DFT results

At the rev-vdW-DF2 level, RbAu2PSe4 (I222) shows a V/N of 29.0 Å³ per atom.

According to HSE06 hybrid DFT, WNbGeSi3 (P4/mmm) has a V/N of 14.3 Å³ per atom.

At the HISS level, Nb4V2C3 (P31m) shows a V/N of 12.7 Å³ per atom.

At the DFT (PBEsol) level, ordered Cd0.25Zn0.75Te (R3m) (uniaxial strain ∥ [11-20]: +1.5%) shows a V/N of 29.6 Å³ per atom.

According to r2SCAN+SOC, In2Al3P2Sb3 (R3m) (at 1 GPa) has a V/N of 27.4 Å³ per atom.

At the DFT (PBEsol) level, ScRu6P4 (P-6m2) shows a V/N of 13.4 Å³ per atom.

At the r2SCAN meta-GGA level, ordered In0.8Al0.2N (Imm2) (uniaxial strain ∥ [010]: +1.2%) shows a V/N of 14.5 Å³ per atom.

According to r2SCAN meta-GGA, Cs2YbCl4 (I4/mmm) (at 4.5 GPa) has a V/N of 30.8 Å³ per atom.

At the SevenNet-0 (machine-learned potential) level, Th2N2Se (P-3m1) shows a V/N of 20.4 Å³ per atom.

According to DFT (PBEsol), V2Sn (I4/mmm) has a V/N of 15.4 Å³ per atom.

According to DFT (PBEsol), CaMgSeS (Amm2) (uniaxial strain ∥ [010]: -1.2%) has a V/N of 23.2 Å³ per atom.

In the lab, unstrained InAs (F-43m) shows a volume of 27.79 Å³/atom (diffraction). According to GFN1-xTB (tight binding), 2H-indium arsenide ((0001)-plane biaxial strain: -4.5%) has a V/N of 26.7 Å³ per atom.